AlGaIn2O6 (#146) | vdW-DF-cx | conduction-band effective mass: 0.23 m0
Ga2In2P3As (#160), (11-20) surface plane, 8.2 Å thick layer | HSE06 | EA: 3.6 eV
SnSiGe2 (#6) | PBEsol | theoretical E_LUMO − E_HOMO: 0.000 eV
vacancy-ordered double perovskite cesium hexachlorostannate (#225), (110) surface plane, 3.7 Å thick layer | PBEsol | VBM depth below vacuum: 7.0 eV
MgZn3S4 (Pm) | PBEsol | theoretical largest energy gap near the Fermi level: 2.300 eV | theoretical E_LUMO − E_HOMO: 2.300 eV [experiment: Zn0.75Mg0.25S (alloy, P63mc): band gap = 3.95 eV (film, 300 K, optical transmission)]
SnSi2O6 (#5) | PBE+D3(BJ) (remark: doubtful: it includes the strain energy of another functional's geometry) | excess enthalpy over a mechanical mixture of P3221 SiO2 and P3221 SnO2: 10.02 meV atom⁻¹
AlGa2AsSb2 (#44) | PET-OMat-S+D3(BJ) (machine-learned potential) | lowest optical phonon frequency at Γ (imaginary shown as negative): 51.02 cm⁻¹
tungsten diselenide, neutral tungsten-on-selenium antisite in a sheet, supercell size: 36 atoms | PBE | net spin magnetization integrated over the cell: 2 Bohr magnetons | maximum spin magnetic moment on a single atom: 0.911 Bohr magnetons
AuCuSn2 (P3m1), In substituting for Sn (site 1 of 6), 5.56% In | PBE+D3(BJ) | density of states N(E) averaged over approximately EF ± 0.4 eV: 0.327 states/eV per atom
Lu2GeSiO7 (#8) | PBE (remark: doubtful) | orientationally averaged effective hole mass (harmonic average): 3.211 m0
CdBaAsF (#129), copper on the cadmium site, substituted fraction x = 1/8 | MACE-MPA-0+D3(BJ) (machine-learned potential) | ΔE_sub: 0.9 eV
YIn3As2Br6 (Fmmm) | PBEsol | heat of formation: -0.7 eV/atom
calcium selenite (#62), (110) surface plane, 5.2 Å thick layer | HSE06@PBE | VBM depth below vacuum: 7.4 eV
magnesium orthogermanate (#122) | PBEsol | total (electronic + ionic) dielectric constant: 10
Ge3Si (#156), (11-20) surface plane, 9.9 Å layer with hydrogen surface passivation | PW91 (remark: doubtful: it includes the strain energy of another functional's geometry) | E_surf with the bulk solid and H2 molecules as reference states: 0.288 J m-2
B2 ruthenium aluminide, neutral aluminum-site vacancy, supercell size: 32 atoms | PBE | density of states N(E) averaged over approximately EF ± 0.4 eV: 0.873 states/eV per atom
aluminum nitride, film, in (001) orientation,, roughly 10 Å in thickness, outermost Al sites occupied by Sc | revPBE | theoretical energy band gap: 0.5 eV
Rb3Bi (P63/mmc), (0001) surface, 17.4 Å film | revPBE+D3(BJ) | VBM depth below vacuum: 2.0 eV
L10 CoNi (P4/mmm), (110) surface, 8.6 Å film | PBEsol | density of states N(E) averaged over approximately EF ± 0.2 eV: 1.350 states/eV per atom | maximum spin magnetic moment on a single atom: 1.898 Bohr magnetons
Sn3PbO8 (#65), (010) surface plane, 10.4 Å thick layer | revPBE+D3(BJ) | EA: 7.0 eV
InCuAuCo (#216), aluminum on the gold site, dopant: Al, 25% | PBE (remark: doubtful) | spin polarization P close to the Fermi level: -27.97 % | maximum spin magnetic moment on a single atom: 0.481 Bohr magnetons
B2CSe (R3m), sheet, 2 layers | LAK | EA: 3.1 eV
eta-Sn4Au (#68) | r2SCAN | density of states N(E) averaged over approximately EF ± 0.4 eV: 0.393 states/eV per atom
Sb2Se2Te (#166), ultrathin sheet, 2 layers thick | r2SCAN+D4 | EA: 4.6 eV